First-principles data

At the r²SCAN level, a neutral vacancy on the Te sublattice (next to 3 Pb) in a sheet of PbZnTe2 (36-atom supercell, elemental reference states) shows a ΔE_f of 1.91 eV.
According to HSE06+D3, a sheet of BiSb5SeTe8 in Cm (2 layers) (remark: doubtful) has an EA of 4.18 eV.
At the HSE level, the (010) surface of LiFeAl2O6 in C2/m (8.4 Å film) (remark: not the ground state) shows an EA of 4.73 eV.
At the HSE level, Ge substituting for Al (site 2 of 3) in CoAl5 in P-3m1 (1 in 20) (remark: doubtful: the run may have ended in a false, metastable or unconverged electronic or spin state) shows an electron spin polarization in an energy window around E_F of -9.19 %, a total spin moment per cell of 4.474 μ_B and a largest local spin magnetic moment μ_spin of 1.442 μ_B.
At the GGA-PBEsol level, Mo incorporated on the Ge sublattice (next to 3 Co and 6 Ti) in TiCoGe in P31m (substitution level 1/9) shows a mean density of states in a window of roughly ±0.4 eV centred on E_F of 0.820 states/eV per atom, a total spin moment per cell of 0.000 μ_B and a largest local spin magnetic moment μ_spin of 0.000 μ_B.
At the PET-OMAD-S (machine-learned potential) level, the (010) surface of RhZn2Ga in P21/m (6.2 Å film) shows a surface energy γ of 1.28 J/m^2.
At the SevenNet-0+D3(BJ) (machine-learned potential) level, elemental sulfur (S) in C2/c shows an average volume per atom of 26.2 Å³ per atom. Measurements on it find a volume of 24.55 Å³/atom (163 K, diffraction).
According to r²SCAN, a neutral vacancy on the O sublattice (next to 2 Hf and 1 V) in Hf2TiVO8 in Pmmm (36-atom supercell) has a total spin moment per cell of 5 μ_B and a largest local spin magnetic moment μ_spin of 1.417 μ_B.
According to HSE, a slab model of the (100) surface of Mn2AlSi (around 8 Å in thickness, indices relative to the ordered structure's axes, outermost Al exchanged for Ga) has a calculated VBM–CBM gap of 0.00 eV.
According to r²SCAN+SOC, the (10-10) surface of ScIrGa in P-62m (6.1 Å film) has a work function Φ of 3.69 eV.
According to HSE, Co incorporated on the Zn sublattice in Mn6ZnGeN2 in P4/mmm (substitution level 1/4) has a total spin moment per cell of 89.83 μ_B and a largest local spin magnetic moment μ_spin of 3.556 μ_B.
According to r²SCAN, Au incorporated on the In sublattice in Nb3In in Pm-3n (25% Au doping) has an a-axis lattice constant of 5.283 Å, a mean distance between the dopant and its 12 nearest neighbours of 2.951 Å and a change in cell volume per atom of -1.503 %.
According to HSEsol+SOC, the (010) surface of Ag2SiTe3 in Imm2 (thickness t = 6.5 Å) has an EA of 4.71 eV.
At the r²SCAN level, Sb incorporated on the Sn sublattice in full-Heusler TiNi2Sn (substitution level 1/8) shows a mean density of states in a window of roughly ±0.4 eV centred on E_F of 0.582 states/eV per atom.
At the r²SCAN level, a neutral Si antisite on the Co site in Cu2CoSiO5 in C2/m (36-atom supercell) shows a largest local spin magnetic moment μ_spin of 2.647 μ_B.
At the HISS level, diarsenic triselenide (As2Se3) in P-3m1 shows a calculated VBM–CBM gap of 1.18 eV. As measured, As2Se3 (amorphous) has an optical gap of 1.73 eV (optical absorption and reflectivity).
At the r²SCAN+rVV10 level, Pd incorporated on the Zn sublattice in cubic zinc dioxide (substitution level 1/16) shows a calculated largest E_g near the Fermi energy of 1.602 eV and a calculated occupied-unoccupied gap of 1.602 eV. Measurements on ZnO2 (Pa-3) find a band gap of 4.5 eV (nanostructure, optical measurement).
At the mBEEF level, ScNi4Zn in F-43m shows a mean density of states in a window of roughly ±0.4 eV centred on E_F of 0.660 states/eV per atom.
According to BEEF-vdW, the (101) surface of Ti4FeRh in P4/mmm (thickness t = 8.6 Å) (remark: doubtful: it includes the strain energy of another functional's geometry) has a surface energy γ of 2.29 J/m^2.
According to HSE, the (0001) surface of Co2GaGe2 in P-3m1 (18.9 Å film) has a calculated VBM–CBM gap of 0.00 eV.
At the BEEF-vdW level, Ca2Ru2O7 in Imma (remark: doubtful) shows a mean density of states in a window of roughly ±0.4 eV centred on E_F of 0.414 states/eV per atom, an electron spin polarization in an energy window around E_F of 12.79 % and a largest local spin magnetic moment μ_spin of 1.484 μ_B.
At the optB88-vdW level, a neutral vacancy on the Sr sublattice in LiSr4B3N6 in Im-3m (28-atom supercell) (remark: doubtful: the moment doesn't fit the electron count, so bands are partly filled on this k-mesh) shows a calculated largest E_g near the Fermi energy of 2.269 eV and a calculated occupied-unoccupied gap of 0.000 eV.
According to GGA-PBEsol, a neutral vacancy on the Ta sublattice (8-fold site) in TaRu2RhAl2 in P4mm (48-atom supercell, elemental reference states) (remark: doubtful) has a ΔE_f of 3.90 eV.
According to HSE, Cl substituting for Se (14-fold site) in La4N2Se3 in C2/c (1 in 12) has a calculated largest E_g near the Fermi energy of 2.377 eV and a calculated occupied-unoccupied gap of 0.000 eV.